{"formula": "CaAl2S4", "sg": "P-42m", "xc": "HSE06", "volume [Å³ per atom]": 25.0}
{"formula": "hexagonal MnCoGe", "xc": "HSE06", "volume [Å³ per atom]": 13.3}
{"formula": "yttrium silver selenide (YAgSe2)", "sg": "P-3m1, #164", "xc": "LDA", "volume [Å³ per atom]": 22.1}
{"formula": "Nb5Ru", "sg": "P4/mmm", "xc": "HSE06", "volume [Å³ per atom]": 17.0}
{"formula": "K3HCl2", "sg": "P-3m1, #164", "xc": "PBEsol", "volume [Å³ per atom]": 27.9}
{"formula": "barium osmium hydride (Ba2OsH6)", "sg": "Fm-3m, #225", "xc": "LDA", "volume [Å³ per atom]": 13.6}
{"formula": "titanium nitride", "sg": "P-62m, #189", "xc": "WC", "volume [Å³ per atom]": 10.4, "expt.": "TiN (Fm-3m): volume 9.49 Å³/atom (diffraction)"}
{"formula": "Cd3In2GaSb3S3", "sg": "Cm", "xc": "r2SCAN", "volume [Å³ per atom]": 29.3}
{"formula": "titanium tungsten vanadium carbide (TiWVC3)", "sg": "P3m1, #156", "case": "(10-10) in-plane biaxial strain of -1%", "xc": "PET-OMAD-S (machine-learned potential)", "volume [Å³ per atom]": 9.5}
{"formula": "InAl3SbAs3", "sg": "P3m1, #156", "xc": "r2SCAN", "volume [Å³ per atom]": 25.8}
{"formula": "Ru2PtNi", "sg": "Cmmm", "case": "+0.8% biaxial strain in the (100) plane", "xc": "LAK", "volume [Å³ per atom]": 14.0}
{"formula": "titanium niobium gallium carbide (TiNbGaC)", "sg": "P-6m2, #187", "xc": "MS2", "volume [Å³ per atom]": 13.8}
{"formula": "hafnium molybdenum germanide (HfMoGe)", "sg": "Pnma, #62", "case": "(010) in-plane biaxial strain of -1%", "xc": "HISS", "volume [Å³ per atom]": 16.7}
{"formula": "ordered Cd0.75Hg0.25Te", "sg": "R3m, #160", "case": "at 2 gigapascals", "xc": "r2SCAN", "volume [Å³ per atom]": 33.8}
{"formula": "lanthanum nickel germanide (La2Ni3Ge)", "sg": "P-6m2, #187", "xc": "LDA", "volume [Å³ per atom]": 18.8}
{"formula": "β1-Cu3Al", "sg": "Fm-3m, #225", "case": "-0.75% uniaxial deformation along [111]", "xc": "PET-OMat-S (machine-learned potential)", "volume [Å³ per atom]": 12.3}
{"formula": "In6NP4As", "sg": "P3m1, #156", "case": "at 2 gigapascals", "xc": "r2SCAN+D4", "volume [Å³ per atom]": 23.6}
{"formula": "titanium digermanide", "sg": "P6_222, #180", "xc": "HISS", "volume [Å³ per atom]": 15.4, "expt.": "TiGe2 (Fddd): volume 15.97 Å³/atom (diffraction)"}
{"formula": "RbVOBr2Cl2", "sg": "C2", "xc": "HSE06", "remark": "doubtful: it relaxed to a cell whose proportions differ from the given one's by over 8%", "volume [Å³ per atom]": 33.4}
{"formula": "yttrium niobate", "sg": "P2/c, #13", "case": "at 7.5 gigapascals", "xc": "AM05", "volume [Å³ per atom]": 11.5, "expt.": "YNbO4 (C2/c) at ambient pressure: volume 12.22 Å³/atom (diffraction)"}
{"formula": "Ni4Au intermetallic", "sg": "C2/m, #12", "xc": "PET-OMat-S (machine-learned potential)", "volume [Å³ per atom]": 12.5}
{"formula": "indium gallium aluminum antimonide (InGa2Al3Sb6)", "sg": "P3m1, #156", "case": "(11-20) in-plane biaxial strain of -2%", "xc": "PET-MAD-S 1.6+D3(BJ) (machine-learned potential)", "volume [Å³ per atom]": 28.9}
{"formula": "cadmium zinc oxide (Cd5ZnO6)", "sg": "P-4m2, #115", "xc": "PBEsol0", "volume [Å³ per atom]": 18.4}
{"formula": "titanium copper sulfide (TiCu3S4)", "sg": "P-43m, #215", "xc": "HSE06", "volume [Å³ per atom]": 21.3}
{"formula": "Li2TlAsI6", "sg": "R-3", "xc": "r2SCAN", "volume [Å³ per atom]": 38.0}
{"formula": "Zn2SiO4", "sg": "Cmmm", "xc": "r2SCAN-L", "volume [Å³ per atom]": 9.7, "expt.": "Zn2SiO4 (R-3): volume 12.52 Å³/atom (diffraction)"}
{"formula": "K2CdThTeS3", "sg": "Pm, #6", "xc": "r2SCAN", "volume [Å³ per atom]": 29.7}
{"formula": "chalcopyrite zinc germanium phosphide", "sg": "I-42d, #122", "case": "(001) in-plane biaxial strain of -1%", "xc": "r2SCAN", "volume [Å³ per atom]": 19.7, "expt.": "unstrained ZnGeP2 (I-42d): volume 20.05 Å³/atom (diffraction)"}
{"formula": "PdGa intermetallic", "sg": "Pm-3m, #221", "xc": "HSEsol", "volume [Å³ per atom]": 14.2, "expt.": "PdGa (P213): volume 14.68 Å³/atom (295 K, diffraction)"}
{"formula": "ordered InAs0.75Sb0.25", "sg": "Pmm2, #25", "xc": "r2SCAN", "volume [Å³ per atom]": 30.1}
{"formula": "stannite copper cadmium germanium sulfide", "xc": "PBEsol", "volume [Å³ per atom]": 19.3, "expt.": "Cu2CdGeS4 (Pmn21): volume 19.85 Å³/atom (diffraction)"}
{"formula": "CoPt2NiSi2", "sg": "R3m", "case": "-0.75% biaxial strain in the (0001) plane", "xc": "r2SCAN", "volume [Å³ per atom]": 13.6}